{"formula": "tetragonal rubidium ferrite (RbFeO2)", "sg": "P41212", "xc": "r²SCAN", "magnetic moment [μ_B/atom]": 0.00}
{"formula": "trigonal Cs2Fe2O(AsO4)2", "sg": "P-3m1", "xc": "r2SCAN+U", "atomic volume [Å³/atom]": 16.5}
{"formula": "monoclinic YThHf2N5", "sg": "Cm", "xc": "GGA-PBEsol", "computed band gap Eg [eV]": 1.15}
{"formula": "spinel cadmium aluminate", "xc": "r²SCAN", "calculated density [g/cm^3]": 5.21, "energy relative to competing phases [meV atom⁻¹]": 28, "cohesive energy Ec [eV/atom]": 5.50}
{"formula": "tetragonal PrMg2Zn4", "sg": "I4/mmm", "xc": "r²SCAN", "calculated density [g/cm^3]": 5.64, "energy relative to competing phases [meV atom⁻¹]": 45, "electronic density of states at the Fermi level N(EF) [per eV per atom]": 0.36}
{"formula": "Fe7Rh", "sg": "Im-3m", "xc": "r²SCAN", "heat of formation [eV/atom]": -0.07}
{"formula": "cubic Mn3CuC", "sg": "Pm-3m", "xc": "r²SCAN", "calculated density [g/cm^3]": 6.48, "cohesive energy Ec [eV/atom]": 4.26, "electronic density of states at the Fermi level N(EF) [per eV per atom]": 0.41}
{"formula": "triclinic MnSO3F2", "sg": "P-1", "xc": "r2SCAN+U", "magnetic moment [μ_B/atom]": 0.00}
{"formula": "rutile palladium(II) fluoride", "sg": "P42/mnm", "observed": "formation enthalpy = -495 kJ/mol (at 298 K, by solution calorimetry)", "xc": "GGA-PBE", "heat of formation [eV/atom]": -1.11}
{"formula": "NaCaAlF6", "sg": "P-6c2", "xc": "r²SCAN", "calculated density [g/cm^3]": 2.94, "cohesive energy Ec [eV/atom]": 5.12}
{"formula": "hexagonal HfTi2Ni9", "sg": "P63/mmc", "xc": "r²SCAN", "atomic volume [Å³/atom]": 11.8}
{"formula": "rhombohedral KSmTe2", "sg": "R-3m", "xc": "GGA-PBE", "remark": "4f moments left out", "magnetic moment [μ_B/atom]": 0.00}
{"formula": "orthorhombic Mg4VO5", "sg": "Immm", "xc": "r²SCAN", "atomic volume [Å³/atom]": 9.4}
{"formula": "tetragonal Tl2MgNiF6", "sg": "P4/mmm", "xc": "r2SCAN+U", "magnetic moment [μ_B/atom]": 0.00}
{"formula": "orthorhombic Hg2CdO3", "sg": "Cmcm", "xc": "r2SCAN+rVV10", "G [GPa]": 14, "Young's modulus of elasticity [GPa]": 39}
{"formula": "cubic V6PtAu", "sg": "Pm-3", "xc": "r²SCAN", "compression modulus [GPa]": 183}
{"formula": "HfNb2B2C", "sg": "Cmmm", "xc": "r²SCAN", "atomic volume [Å³/atom]": 12.0}
{"formula": "tetragonal RbNaZrF6", "sg": "P4/nmm", "xc": "r²SCAN", "calculated density [g/cm^3]": 3.25, "energy relative to competing phases [meV atom⁻¹]": 15, "cohesive energy Ec [eV/atom]": 5.07}
{"formula": "ZrSnTe", "sg": "P4/nmm", "xc": "r2SCAN+rVV10", "heat of formation [eV/atom]": -0.83}
{"formula": "NaMoSi2O6", "sg": "C2/c", "xc": "r²SCAN", "heat of formation [eV/atom]": -2.59}
{"formula": "Ag3AsSe3", "sg": "R3c", "xc": "HSE", "computed minimum direct band gap [eV]": 1.87}
{"formula": "orthorhombic CrMoO4", "sg": "Cmmm", "xc": "r2SCAN+U", "computed minimum direct band gap [eV]": 0.27}
{"formula": "LaGa2", "sg": "P6/mmm", "observed": "volume = 23.71 Å³/atom (diffraction)", "xc": "r²SCAN", "atomic volume [Å³/atom]": 23.9}
{"formula": "tetragonal indium monoselenide (InSe)", "sg": "I-42d", "xc": "r2SCAN+rVV10", "magnetic moment [μ_B/atom]": 0.00}